First-principles data

SrCa₃Hg₂Sn₂ (P-4m2, #115), -1.5% strain applied along the [001] axis
functional: PBE
volume: 29.3 Å³/atom

HfSeTe (P3m1, #156), -3% strain applied along the [1-100] axis
functional: PBE+D3(BJ)
volume: 26.0 Å³/atom

vacancy-ordered double perovskite Cs₂TiCl₆, at a pressure of 4 GPa
functional: r2SCAN
volume: 25.6 Å³/atom
experiment: Cs2TiCl6 (Fm-3m) at ambient pressure: volume = 29.64 Å³/atom (diffraction)

Zr₂TaMoC₄ (C2/m, #12)
functional: r2SCAN
volume: 11.8 Å³/atom

GePb3 (P-4m2), at 3 GPa
functional: PET-OMAD-S (machine-learned potential)
volume: 33.8 Å³/atom

Co2NiRuSi8 (Pmm2)
functional: r2SCAN
volume: 13.2 Å³/atom

Hf9Co2As4 (P4/mbm)
functional: PBE
volume: 18.3 Å³/atom

Zn5S3SeTe (Imm2), -0.5% biaxial strain in the (001) plane
functional: LAK
volume: 22.7 Å³/atom

rock-salt TaC
functional: PBE
volume: 11.1 Å³/atom
experiment: volume = 11.04 Å³/atom (diffraction)

FeSi (P6₃/mmc, #194), starting from the NiAs-type structure
functional: LDA
volume: 10.8 Å³/atom

Sc3Ga2N5 (I4/mmm), +1.2% biaxial strain in the (001) plane
functional: PBE
volume: 11.1 Å³/atom

SrTiO₃ (R3m, #160)
functional: AM05
volume: 11.9 Å³/atom
experiment: SrTiO3 (Pm-3m): volume = 11.85 Å³/atom (diffraction)

WMoC (P3m1, #156)
functional: PET-OMat-S (machine-learned potential)
volume: 12.6 Å³/atom

LaGa2 (P6/mmm)
functional: SevenNet-0 (machine-learned potential)
volume: 24.1 Å³/atom
experiment: volume = 23.79 Å³/atom (diffraction)

CrRuCl₆ (R3, #146)
functional: rev-vdW-DF2
volume: 21.5 Å³/atom

PdCo₃Ge₄ (Pm, #6)
functional: PBE
volume: 14.1 Å³/atom

fluorite-type SiO₂
functional: PBE+D3
volume: 8.1 Å³/atom
experiment: SiO2 (P3221): volume = 12.55 Å³/atom (diffraction)

cubic perovskite KSnI₃ (Pm-3m, #221), at a pressure of 8 GPa
functional: LDA
volume: 35.2 Å³/atom

TaWCN (Pmm2, #25), +3% strain applied along the [001] axis
functional: PBE
volume: 11.0 Å³/atom

Mg₃Zn₄O₇ (R3m, #160), R3m ordering, 29% unlike pairs
functional: PBE+D3
volume: 12.2 Å³/atom

PbSiCSn (P3m1, #156)
functional: r2SCAN
volume: 20.9 Å³/atom

NbZr₃Si₄ (Pmmm, #47)
functional: PBEsol
volume: 17.3 Å³/atom

ordered ZnS₀.₄Se₀.₆ (I-4m2, #119), biaxially strained by +1% in the (100) plane
functional: PBE
volume: 22.5 Å³/atom

Hf3TaSi8 (C222)
functional: r2SCAN
volume: 15.5 Å³/atom